Computed values

Crystal, Symmetry, Case, lab value, Functional, Remark, Result
Sn3PtS6Se2, "P3m1, no. 156", -, -, vdW-DF-cx, doubtful: it includes the strain energy of another functional's geometry, ΔH_f -0.5 eV per atom
chalcopyrite LiInTe2, -, -, -, PET-OMat-S (machine-learned potential), -, maximum zone-centre vibrational frequency of the computational cell 293.2 cm⁻¹
LaHTe2, "P21/m, no. 11", -, -, BLYP, -, ΔH_f -1.0 eV per atom
ordered Mn2FeSi2.5Ge0.5, "Imm2, no. 44", -, -, DFT-PBEsol, -, magnetic moment per atom 0.8 μB/atom
ordered HfTa0.5Nb0.5Ge, "Immm, no. 71", "[001], [010] shear strain component = +4.5%", -, DFT-PBEsol, -, N(E) within ~0.2 eV of E_F 0.466 states/eV per atom; total energy per atom referenced to zero strain 9.038 meV atom⁻¹; shear stress 3.571 GPa
HCdOF, "Pnma, no. 62", -, -, AM05, -, ΔH_f -1.5 eV per atom
ZnSe, "P3m1, no. 156", -, "ZnSe (F-43m): electronic permittivity = 6, refractive index = 2.42 (at 7000 nm)", DFT-PBEsol, doubtful, "average ε_∞ 7.344; n_avg (long-wavelength limit, mean over directions) 2.710"
CuAlGaO4, "Imma, no. 74", -, CuAlGaO4 (phase not stated): band gap = 1.87 eV, PBEsol+D3, -, theoretical bandgap energy 0.0 eV
KNa2MgH5, "Immm, no. 71", -, -, DFT-PBEsol, -, directional harmonic mean hole mass ⟨1/m_h*⟩⁻¹ 0.983 mₑ; polycrystalline shear modulus in the Voigt-Reuss-Hill approximation 19.44 GPa; Hill-averaged Young's modulus 46.89 GPa; ν (Hill average) 0.206; longitudinal wave speed c_L in a polycrystal 5.860 km s⁻¹
Ti2Sn, "I4/mmm, no. 139", -, -, DFT-r2SCAN, -, N(E) within ~0.2 eV of E_F 1.082 states/eV per atom; average band velocity magnitude at E_F 1.886 10⁵ m/s
Cu2ZnGeTeS3, "Cm, no. 8", -, -, r2SCAN+SOC, doubtful: it includes the strain energy of another functional's geometry, ΔH_f -0.5 eV per atom
Cu2CdSiSTe2Se, Cm, -, -, DFT-HSE06, -, theoretical E_g^dir 1.272 eV
CdHfN2, "I-42d, no. 122", -, -, DFT-PBEsol, -, ΔH_f -0.8 eV per atom
zeta′-Au5Sn, -, "ε_[0001] = +0.75%, uniaxial", unstrained Au5Sn (R32): volume = 17.88 Å³/atom (diffraction), HISS, -, average volume per atom 18 A^3/atom
Pb3CdSSe3, "Imm2, no. 44", -, -, r2SCAN+rVV10, -, average volume per atom 27 A^3/atom
ZrMoSe3Te, "P3m1, no. 156", -, -, DFT (LDA), -, ΔH_f -0.8 eV per atom
stannite Cu2CdSnSe4, "I-42m, no. 121", (100) plane strained biaxially by -3.6%, -, SOGGA, without LO-TO splitting, maximum zone-center phonon frequency (no LO-TO splitting) 234 cm⁻¹
Mg4Al, "Immm, no. 71", -, -, DFT-PBEsol, -, lowest Γ-point phonon frequency excluding acoustic modes (imaginary reported as negative) 95.40 cm⁻¹
H4SnNI3, "R3, no. 146", -, -, DFT-HSE06, -, lowest Γ-point phonon frequency excluding acoustic modes (imaginary reported as negative) 32.96 cm⁻¹
RbMgH2F, "P4/mmm, no. 123", "ε_[110] = +2.25%, uniaxial", -, DFT-HSE06, -, theoretical E_g^dir 4.867 eV; total energy per atom referenced to zero strain 1.673 meV atom⁻¹; longitudinal stress in uniaxial tension (+) or compression (−) 1.693 GPa
Ge4Sn2S4TeSe, "Cm, no. 8", (001) plane strained biaxially by -0.5%, -, DFT-r2SCAN, doubtful: it relaxed to a cell whose proportions differ from the given one's by over 8%, total energy per atom referenced to zero strain 0.232 meV atom⁻¹; ⟨σ_∥⟩ (tension positive) -0.303 GPa
hexagonal WSi2, -, "ε_[1-100] = +0.5%, uniaxial", -, DFT-PBEsol, -, lowest Γ-point phonon frequency excluding acoustic modes (imaginary reported as negative) 154.9 cm⁻¹
Ti2GaB3, Imm2, -, -, DFT-PBEsol, -, bulk modulus B_0 202 GPa
Mg3Sc3Zn2Al, "P-62m, no. 189", same cell size and shape as Mg3Y3Zn2Al, -, DFT-HSE06, -, theoretical bandgap energy 0.0 eV